Computed values

| Crystal | Symmetry | System | Theory | Result | measured |
|---|---|---|---|---|---|
| C8H5IN2O6 | P-1 | - | rVV10 | V/N 11.9 Å^3/atom | - |
| C10H16O5 | P1 | at 2 GPa | rVV10 | longest H bond length in the first coordination shell 1.104 angstrom; change in cell volume -9.576 % | - |
| CdVO3 | I4/mcm | - | r2SCAN | net spin moment 0.20 μB per atom | CdVO3 (Pnma): net moment 0.2 μB/atom (roughly, at 2 K, by SQUID magnetometry, on a polycrystal) |
| MnAu8Cu2 | C2/m | - | HSEsol | calculated bandgap energy 0.00 eV | - |
| Fe4CoNi3 | P4/mmm | - | PET-OMat-S (machine-learned potential) | bulk elastic modulus 159 GPa | - |
| Ti2Sn2S5Se3 | P3m1 | - | PET-OMat-S+D3(BJ) (machine-learned potential) | heat of formation -0.85 eV per atom | - |
| TaW2C2 | R-3m | - | PBEsol | V/N 11.8 Å^3/atom | - |
| HfRuSi | Pnma | - | WC | average DOS within approximately ±0.4 eV of the Fermi level 0.447 states/eV per atom | - |